LaBiAl2O6 (R3, no. 146) | hybrid DFT (HSE06) | calculated band gap 4.60 eV
BeCdGe2As4 (I-4, no. 82), -1% uniaxial strain along [001] | rMGGAC | calculated band gap 1.23 eV
ordered Cd0.25Zn0.75O (P-4m2, no. 115) | r2SCAN0 | calculated band gap 2.77 eV [expt.: Cd0.25Zn0.75O (alloy, P63mc): band gap = 2.46 eV (film, near-band-edge luminescence)]
Sn3Pb5O12 (P1), +1% biaxial strain in the (001) plane | DFT-LDA | calculated band gap 0.84 eV